Sc2AgC (R-3m) by HSE06 => calculated VBM–CBM gap 0.00 eV
Ba₂HfZrSi₂O₁₀ (P1̄, triclinic) by HSE06 => calculated VBM–CBM gap 5.80 eV
BaAs₃ (C2/m, monoclinic), (001) biaxial strain, ε = +0.8% by r²SCAN+SOC => calculated VBM–CBM gap 0.00 eV
Au₂In (Fd3̄m, cubic) by TPSS => calculated VBM–CBM gap 0.00 eV
epsilon-Cu3Sn (Pmmn), +0.8% biaxial strain in the (001) plane by r2SCAN => calculated VBM–CBM gap 0.00 eV [measured: unstrained Cu3Sn (Cmcm): band gap = 0 eV (metallic, no gap)]
SrZnAg (P6̄m2, hexagonal), in the unit cell of SrAuAg by PBEsol => calculated VBM–CBM gap 0.00 eV
Ni₇Cu (Fm3̄m, cubic) by SCAN => calculated VBM–CBM gap 0.00 eV
Si7Ge9 (P3m1), +2.4% uniaxial strain along [0001] by GFN1-xTB (tight binding) (remark: doubtful: the gap is so narrow that the bands may be crossed or inverted) => calculated VBM–CBM gap 0.06 eV
SnZrCl₆ (R3̄, rhombohedral), under uniaxial strain of -0.8% in the [0001] direction by SOGGA => calculated VBM–CBM gap 2.07 eV
CuInGeTe₃Se (P1, triclinic) by PBEsol => calculated VBM–CBM gap 0.29 eV
RbK₃Zn₂Se₄ (Cm, monoclinic) by BLYP => calculated VBM–CBM gap 2.22 eV
CaNiMnGe2 (I-4m2) by PBEsol => calculated VBM–CBM gap 0.00 eV
TiV2Ru (F-43m), at 3 GPa by HSE06 => calculated VBM–CBM gap 0.00 eV
Rh₂CuAl (Fm3̄m, cubic) by HSE06 => calculated VBM–CBM gap 0.00 eV
Ge₂TeSe₆ (C2/m, monoclinic) by rVV10 => calculated VBM–CBM gap 0.00 eV
Zn₈S₆SeTe (R3m, rhombohedral) by r2SCAN => calculated VBM–CBM gap 0.64 eV